{"compound": "InGa3Al2P6", "space_group": "Pmm2", "system": "Zn substituting for Al, 1 in 4", "method": "PW91", "calculated widest gap near the Fermi level [eV]": 1.357, "calculated gap between filled and empty levels [eV]": 0.000}
{"compound": "rock-salt MgO", "expt.": "band gap = 7.8 eV (rock-salt, approximate)", "method": "DFT-HSE06", "calculated widest gap near the Fermi level [eV]": 6.202, "calculated gap between filled and empty levels [eV]": 6.202}
{"compound": "tetradymite-type Sb₂SeTe₂", "system": "I_Se, 14.3% I doping", "expt.": "undoped Sb2SeTe2 (R-3m): band gap = 0.34 eV (296 K, optical transmission)", "method": "PBE+D3(BJ)", "remark": "doubtful: the k-points may have missed a band edge, or a crossing of bands", "calculated widest gap near the Fermi level [eV]": 0.221}
{"compound": "ordered In₀.₅Ga₀.₅N", "space_group": "R3m, No. 160", "expt.": "In0.5Ga0.5N (alloy, wurtzite, P63mc): band gap = 1.75 eV (film, 295 K, optical absorption)", "method": "r2SCAN+D4", "calculated widest gap near the Fermi level [eV]": 0.562, "calculated gap between filled and empty levels [eV]": 0.562}
{"compound": "ordered Hf₀.₅Zr₀.₅S₂", "space_group": "C2/m, No. 12", "system": "Bi_Zr, 25% Bi doping", "method": "DFT (LDA)", "calculated widest gap near the Fermi level [eV]": 0.742, "calculated gap between filled and empty levels [eV]": 0.000}
{"compound": "Si3Ge5", "space_group": "P-43m", "method": "LAK", "calculated widest gap near the Fermi level [eV]": 0.879, "calculated gap between filled and empty levels [eV]": 0.879}
{"compound": "HfSiC₂", "space_group": "P3m1, No. 156", "method": "rSCAN", "calculated widest gap near the Fermi level [eV]": 0.958, "calculated gap between filled and empty levels [eV]": 0.958}
{"compound": "Ga₂Al₂PAs₃", "space_group": "P1, No. 1", "system": "neutral V_Al (next to 4 As), cell size N_atoms = 32", "method": "DFT-PBEsol", "calculated widest gap near the Fermi level [eV]": 0.757, "calculated gap between filled and empty levels [eV]": 0.000}
{"compound": "GeSi₂N₄", "space_group": "Cc, No. 9", "system": "Ga_Ge, 1/4 substitution", "method": "DFT-PBEsol", "calculated widest gap near the Fermi level [eV]": 3.275, "calculated gap between filled and empty levels [eV]": 0.000}
{"compound": "α-quartz SiO2", "space_group": "P3221", "system": "N substituting for O, 5.56% N", "expt.": "undoped SiO2 (quartz, P3121): band gap = 9.0 eV (approximate)", "method": "DFT (LDA)", "calculated widest gap near the Fermi level [eV]": 4.244, "calculated gap between filled and empty levels [eV]": 0.447}
{"compound": "rock-salt KF", "expt.": "band gap = 10.7 eV (rocksalt)", "method": "HSE06@PBE", "calculated widest gap near the Fermi level [eV]": 8.399, "calculated gap between filled and empty levels [eV]": 8.399}
{"compound": "InGaSSe", "system": "Cd_In in a sheet, 1/9 substitution", "method": "DFT-PBEsol", "remark": "doubtful: the moment doesn't fit the electron count, so bands are partly filled on this k-mesh", "calculated widest gap near the Fermi level [eV]": 1.415, "calculated gap between filled and empty levels [eV]": 0.000}
{"compound": "HfSn3O8", "space_group": "Pmmm", "system": "Pd substituting for Sn (site 2 of 3), 1 in 6", "method": "DFT-r2SCAN", "calculated widest gap near the Fermi level [eV]": 1.245, "calculated gap between filled and empty levels [eV]": 1.245}
{"compound": "ordered Ga₀.₅Al₀.₅N", "space_group": "P3m1, No. 156", "system": "Ge_Al (site 2 of 2), 1/8 substitution", "method": "DFT-r2SCAN", "calculated widest gap near the Fermi level [eV]": 2.758, "calculated gap between filled and empty levels [eV]": 0.000}
{"compound": "chalcopyrite MgSiN2", "space_group": "I-42d", "system": "neutral N interstitial, 32-atom cell", "expt.": "undoped MgSiN2 (wurtzite-type superstructure, orthorhombic, Pna21): band gap = 5.6 eV (powder, X-ray absorption and emission spectroscopy)", "method": "PBE0", "calculated widest gap near the Fermi level [eV]": 3.118, "calculated gap between filled and empty levels [eV]": 3.118, "net spin moment of the cell [μB]": 1, "largest spin moment on one atom [μB]": 0.464}
{"compound": "ScPO₄", "space_group": "I4̄, No. 82", "system": "Pb_Sc, 1/4 substitution", "expt.": "undoped ScPO4 (I41/amd): optical gap = 7.5 eV (powder, exciton peak in VUV luminescence excitation spectrum)", "method": "PBE0", "calculated widest gap near the Fermi level [eV]": 4.541, "calculated gap between filled and empty levels [eV]": 2.116, "net spin moment of the cell [μB]": 1, "largest spin moment on one atom [μB]": 0.134}